Calculated properties

compound, space group, case, measured, method, remark, result
WMoSe4, P-6m2, +3% biaxial strain in the (0001) plane, -, PBE+D3(BJ), -, perpendicular strain ε⊥ along the (0001) normal -1.137 %
iron vanadate (FeVO₄), Immm, -, -, vdW-DF-C09, -, magnetic moment 0.00 μB per atom
ordered ZnSe₀.₈Te₀.₂, Imm2, -, -, PET-OMAD-S (machine-learned potential), -, frequency of the lowest Γ-point optical mode (negative values denote imaginary frequencies) 46.20 cm⁻¹
lanthanum aluminate (LaAlO₃), R-3, at a pressure of 4.5 GPa, "LaAlO3 (R-3c) at ambient pressure: band gap = 5.6 eV (single crystal, optical measurement)", HSE06, -, calculated lowest direct band-gap energy E_dir 5.926 eV
GeSiAs₂O, Cc, ε_biax = -3.6% in the (100) plane, -, LDA, -, electron effective mass m* 0.29 mₑ
calcium ferrite (CaFe₂O₄), Cmcm, [001] axis strained uniaxially by -1%, -, SevenNet-0 (machine-learned potential), -, V/N 11.1 Å3/atom
SnSi5C6, P3m1, at 3 GPa, -, r²SCAN, -, hole effective mass mh* harmonically averaged over directions 0.606 mₑ
ordered CoGe₀.₂₅Si₀.₇₅, Pm, -, -, GGA-PBE, -, calculated E_gap 0.00 eV
FeAs₄, C2/c, ε_biax = +3% in the (100) plane, -, PBE0, "doubtful: the step to a band edge, which was taken from another method's bands, may not hold here", calculated E_gap 2.23 eV
PtHfS₄, P2/m, -, -, MS2, -, calculated E_gap 1.04 eV
RbB3C5, Amm2, -, -, LDA, doubtful: it includes the strain energy of another functional's geometry, enthalpy of formation 0.19 eV atom⁻¹
ordered Hf₀.₄Zr₀.₆O₂, C2/m, -, -, LAK, doubtful, hole effective mass mh* harmonically averaged over directions 0.718 mₑ
gallium phosphide (GaP), P-6m2, -, -, LDA, -, N(E) within ~0.2 eV of EF 0.391 states/eV per atom; average band velocity magnitude at EF 10.85 10⁵ m/s; energy relative to wurtzite 512.7 meV/atom
Ni₃Co₄Fe₇, P4/mmm, -, -, GGA-PBEsol, -, V/N 11.0 Å3/atom
Sb2Se3, C2/m, -, Sb2Se3 (Pnma): volume = 27.09 Å³/atom (diffraction), PET-OMat-S+D3(BJ) (machine-learned potential), -, V/N 26.7 Å3/atom
manganese telluride (MnTe), Cmcm, -, "MnTe (P63/mmc): ordered moment = 4.62 μB (for Mn, at 2 K, by neutron diffraction, on a single crystal)", HSE06, -, largest on-site spin moment 4.326 μ_B
MoTa, Cmmm, -, -, PW91, -, calculated E_gap 0.00 eV
Sc₃HfN₄, Pm-3m, -, -, revPBE, -, V/N 11.7 Å3/atom
CuAlTe2, R-3m, -, -, SevenNet-l3i5 (machine-learned potential), -, Voigt–Reuss–Hill shear modulus 22.32 GPa; E_Hill 59.46 GPa; elastic modulus C11 101.7 GPa; elastic modulus C12 39.63 GPa; elastic modulus C13 39.92 GPa; elastic modulus C33 89.28 GPa
TiWC, Pna2₁, -, -, r²SCAN, -, N(E) within ~0.4 eV of EF 0.395 states/eV per atom
ordered AlP₀.₇₅As₀.₂₅, Amm2, -, -, r²SCAN, without LO-TO splitting, maximum zone-center phonon frequency (no LO-TO splitting) 431 cm⁻¹
NbW₃Ta₂C₆, Cm, -, -, GGA-PBEsol, -, N(E) within ~0.4 eV of EF 0.498 states/eV per atom
silver bromide (AgBr), -, 2D sheet, -, HSE06, -, ionization potential 7.16 eV
VCoRuSi₆, I4mm, -, -, MACE-MPA-0 (machine-learned potential), -, V/N 14.2 Å3/atom